Computed values

Calculations on gallium aluminum arsenide (Ga2AlAs3) in Cm with DFT-PBE (remark: doubtful: it includes the strain energy of another functional's geometry) yield an energy relative to the Imm2 ordering of -0.588 meV atom⁻¹.
As measured, unstrained Nb (Im-3m) has a volume of 18.56 Å³/atom (diffraction). Calculations on body-centered cubic Nb (-1% (001) biaxial strain) with SevenNet-l3i5 (machine-learned potential) yield an atomic volume of 18.2 Å3/atom.
Calculations on PbHgSSe in P4/mmm with WC yield a near-Fermi-level density of states (DOS, window half-width ≈ 0.2 eV) of 0.304 states/eV per atom and a Fermi velocity averaged over the Fermi surface of 5.830 10⁵ m/s.
With DFT-PBE, we obtain for zinc hafnium oxide (ZnHfO3) in R3c (-1% (11-20) biaxial strain) a CBM effective mass of 0.39 m_e.
Calculations on MgZnSe2 in P-4m2 (+1% biaxial strain in the (100) plane, other dimensions held) with LAK yield a direction-averaged hole mass m_h (harmonic mean) of 0.452 m_e, a strain energy of 2.177 meV atom⁻¹ and a mean in-plane stress (negative in compression) of 1.337 GPa.
Calculations on platinum palladium telluride (PtPdTe4) in P21/c (uniaxially strained by +2.4% along [001], zero transverse strain) with DFT (LDA) yield a strain energy of 5.936 meV atom⁻¹ and a σ (uniaxial, tension positive) of 3.211 GPa.
With PET-MAD-S 1.6 (machine-learned potential), we obtain for Pt2GeSi in Pmc21 (uniaxially strained by +2.4% along [001], zero transverse strain) a strain energy of 5.553 meV atom⁻¹ and a σ (uniaxial, tension positive) of 4.575 GPa.
With DFT-PBE, we obtain for tantalum germanide (TaGe) in P63/mmc a near-Fermi-level density of states (DOS, window half-width ≈ 0.2 eV) of 0.827 states/eV per atom and a Fermi velocity averaged over the Fermi surface of 4.168 10⁵ m/s.